Computed values

compound, space group, case, method, remark, result, experiment
Y3Pt3Sn, Cmcm, -, r²SCAN, doubtful: it relaxed to a cell whose proportions differ from the given one's by over 8%, E_f -1.20 eV atom⁻¹, -
Na₂O, P4₂/mnm, -, PBEsol, -, atomic volume 16.6 Å^3/atom, Na2O (Fm-3m): volume 14.25 Å³/atom (diffraction)
ZnLuAlTe₄, I4̄, -, GAM, -, effective mass of electrons 0.47 mₑ, -
Ti₃TaCo₄Al₄, Pmm2, -, PET-OMat-S (machine-learned potential), -, E_f -0.28 eV atom⁻¹, -
VSn₂PtS₈, P2/m, -2.4% uniaxial strain along [100], HSE06, "doubtful: the cells may be in different spin or electronic states, so their differences needn't come from the stated change", magnetic moment per atom 0.08 Bohr magnetons per atom, -
VCr₂GaO₆, R3, -, r²SCAN, not the ground state, maximum local spin moment 2.946 μB, -
Sc₂RuNi, Fm3̄m, -, HLE17, -, electronic DOS in a window of about ±0.2 eV centered on the Fermi energy 0.531 states/eV per atom; Fermi velocity averaged over the Fermi surface 3.909 10⁵ m/s, -
RhNiAl, P3m1, -, HSE06, doubtful, magnetic moment per atom 0.31 Bohr magnetons per atom, -
ZrSi₂, P6₄22, on the lattice of TaSi2, HSE12s, -, calculated electronic band gap 0.00 eV, "unstrained ZrSi2 (Cmcm): band gap 0 eV (metallic, no gap)"
MgCdZnHgS4, Pmm2, -, PET-OMAD-S (machine-learned potential), without LO-TO splitting, highest Γ-point phonon frequency 365 cm-1, -
Rh₄Co₅, I4/mmm, -, r²SCAN, -, electronic DOS in a window of about ±0.2 eV centered on the Fermi energy 0.924 states/eV per atom; spin polarisation near the Fermi level -38.59 %; maximum local spin moment 2.063 μB, -
Ir₄MgZnTi₂, I4/mmm, -, SCAN, -, electronic DOS in a window of about ±0.2 eV centered on the Fermi energy 0.095 states/eV per atom, -
CoNi5, P-62m, +1% biaxial strain in the (0001) plane, r²SCAN, -, atomic volume 10.7 Å^3/atom, -
UCuSb, P6₃/mmc, -, MACE-MPA-0 (machine-learned potential), doubtful: the cell is unstable against strain in DFT, polycrystalline shear modulus in the Voigt-Reuss-Hill approximation 26.21 GPa; Young's modulus E in the Hill approximation 71.40 GPa; elastic stiffness coefficient c11 112.7 GPa; elastic stiffness coefficient c12 94.16 GPa; elastic stiffness coefficient c13 57.47 GPa; elastic stiffness coefficient c33 134.7 GPa, -
Lu₅Se₄S, I4/mmm, -, r²SCAN, -, a-axis lattice constant 3.895 Å; c-axis length 28.49 Å; density 9.395 g cm⁻³; average distance from each atom to its closest neighbor 2.720 Å; shortest Lu nearest-neighbour distance 2.569 Å; maximum distance from Lu to its first-shell neighbors 3.056 Å, -
Rb₂Ag₂ZrSe₄, C222, at 2 GPa, PBEsol, -, effective mass of electrons 0.33 mₑ, -
Pd2Au3AgIn3, P-62m, at 10 GPa, LDA, -, electronic DOS in a window of about ±0.2 eV centered on the Fermi energy 0.309 states/eV per atom, -
Be₂ZnCd₂SSe₄, Cc, P1 order with 58% unlike pairs, PBEsol0, -, calculated electronic band gap 3.17 eV, -
HfZr₃Zn₈, P3m1, -, MACE-MPA-0 (machine-learned potential), -, bulk modulus B 93 GPa, -
Mo₂Pt₂Se₅Te₃, P3m1, -, LDA, doubtful: it includes the strain energy of another functional's geometry, E_f -0.21 eV atom⁻¹, -
RbLi₃S₂, C2/m, +0.75% biaxial strain in the (100) plane, PBEsol, -, strain energy 0.199 meV/atom; direction-averaged in-plane stress σip (positive for tension) 0.360 GPa, -
Sn₂STe, P4/mmm, -, rev-vdW-DF2, -, reflectance at 589 nm 69.40 %; real refractive index (589 nm) 4.218; absorption index k at 589 nm 5.284; real refractive index (193 nm) 1.282; absorption index k at 193 nm 1.735, -
Mn2CuPb, F-43m, -, PET-OMat-S (machine-learned potential), -, atomic volume 16.3 Å^3/atom, -
Sc₄BSb₂, I4/mmm, -, rSCAN, doubtful: it includes the strain energy of another functional's geometry, E_f -0.91 eV atom⁻¹, -
Pt₂AgCu₃, P4/mmm, -, PBEsol, -, E_f -0.07 eV atom⁻¹, -
Hf₅Bi₄, I4/m, +1.6% biaxial strain in the (001) plane, PBEsol, -, electronic DOS in a window of about ±0.2 eV centered on the Fermi energy 0.945 states/eV per atom; direction-averaged in-plane stress σip (positive for tension) 1.633 GPa, -
LuS2, P21/c, -, r²SCANh, -, atomic volume 19.1 Å^3/atom, -
SiH₈, I4̄m2, -, rev-vdW-DF2, doubtful, effective mass of electrons 1.11 mₑ, -
CsZnAlP₂, C2/m, -, HSEsol, -, calculated electronic band gap 2.00 eV, -
Sr₄RhAg₃, R3̄m, -, PET-MAD-S 1.6 (machine-learned potential), -, frequency of the lowest Γ-point optical mode (negative values denote imaginary frequencies) 45.14 cm-1, -
BaNiCu2, R3m, -, LAK, doubtful: it includes the strain energy of another functional's geometry, E_f 0.04 eV atom⁻¹, -
BaMn2Sn2, I4/mmm, -, MACE-MPA-0 (machine-learned potential), -, atomic volume 26.3 Å^3/atom, -